First-principles data

| compound | space group | system | functional | remark | atomic volume [A^3/atom] | lab value |
|---|---|---|---|---|---|---|
| GeSc2Se2Te2 | Pmm2 | -0.75% biaxial strain in the (010) plane | DFT-PBE | - | 26.4 | - |
| HfTiO4 (hafnium titanate) | #119 | ε_[001] = +2%, uniaxial | PET-OMAD-S (machine-learned potential) | - | 12.7 | - |
| SrAl2HfO6 | #155 | at 3 gigapascals | DFT-PBEsol | - | 10.0 | - |
| CrPC | #166 | at 2 gigapascals | rev-vdW-DF2 | - | 10.6 | - |
| Sc2InN3 | C2/m | +0.8% biaxial strain in the (001) plane | PET-OMAD-S (machine-learned potential) | - | 11.7 | - |
| SnSi4C5 | #44 | +1% biaxial strain parallel to (001) | MACE-MPA-0 (machine-learned potential) | - | 11.7 | - |
| SiGe | #187 | -0.5% biaxial strain parallel to (10-10) | DFT-PBE | - | 21.9 | - |
| ZnTeO4 | #216 | - | DFT-PBEsol | - | 26.3 | - |
| In3GaP4 | #217 | - | DFT-PBEsol | - | 19.3 | - |
| SnSi7 | R3 | at 6 GPa | DFT-PBEsol | - | 17.9 | - |
| ThPdSn | #216 | - | DFT (r2SCAN) | - | 26.0 | - |
| Lu3Sc2N5 | #166 | - | PET-OMAD-S+D3(BJ) (machine-learned potential) | - | 11.8 | - |
| TaWS3Se | #156 | +1% biaxial strain parallel to (0001) | PBE+D3(BJ) | - | 19.0 | - |
| alpha-Ga4GeO8 | - | +1% biaxial strain parallel to (010) | GFN1-xTB (tight binding) | - | 11.7 | unstrained Ga4GeO8 (C2/m): volume = 10.84 Å³/atom (diffraction) |
| SrScIr4 | #216 | +4.5% biaxial strain parallel to (001) | DFT-PBEsol | - | 18.0 | - |
| Nb2AlC MAX phase | P63/mmc | +0.75% biaxial strain in the (0001) plane | DFT-PBE | - | 14.8 | - |
| CoCuAl2 | #187 | - | PET-OMat-S (machine-learned potential) | - | 12.9 | - |
| Al2Se2ClBr | Pmm2 | +2.4% biaxial strain in the (001) plane | PBE+D3(BJ) | - | 23.3 | - |
| BaNiSnTe4 | #82 | - | PET-MAD-S 1.6 (machine-learned potential) | - | 31.4 | - |
| WMo6CrN8 | #6 | -2% biaxial strain parallel to (001) | DFT (LDA) | - | 9.2 | - |
| ZrTa2C3 | #12 | 50% unlike-species pairs, C2/m ordering | DFT-PBEsol | - | 11.5 | - |
| Hf2MoMnAl2 | #38 | - | PET-OMat-S (machine-learned potential) | - | 16.7 | - |
| Si (elemental silicon) | #12 | ε_[100] = +2.4%, uniaxial | GFN1-xTB (tight binding) | - | 23.2 | unstrained Si (Fd-3m): volume = 20.02 Å³/atom (diffraction) |
| B2 AuZn | - | - | PET-MAD-S 1.6 (machine-learned potential) | - | 15.6 | volume = 15.48 Å³/atom (diffraction) |
| TaReS2Se2 | P3m1 | - | PBE+D3(BJ) | - | 19.0 | - |
| GeSi7 | #160 | -1.5% biaxial strain parallel to (0001) | Tersoff (force field) | - | 19.9 | - |
| antipolar orthorhombic zirconium(IV) oxide | - | - | SevenNet-0 (machine-learned potential) | - | 12.2 | ZrO2 (P21/c): volume = 11.70 Å³/atom (diffraction) |
| CrTaC2 | P4/mmm | - | DFT (LDA) | doubtful | 9.7 | - |
| Na2PF | #143 | ε_[0001] = -0.75%, uniaxial | DFT-PBEsol | - | 18.6 | - |
| ZrReS4 | P-6m2 | +1% biaxial strain in the (0001) plane | PBE+D3(BJ) | - | 19.7 | - |
| TiSiC2 | #160 | +1.5% biaxial strain parallel to (0001) | DFT-PBEsol | - | 11.8 | - |
| In4BAs2Sb3 | #160 | - | DFT-PBEsol | - | 28.6 | - |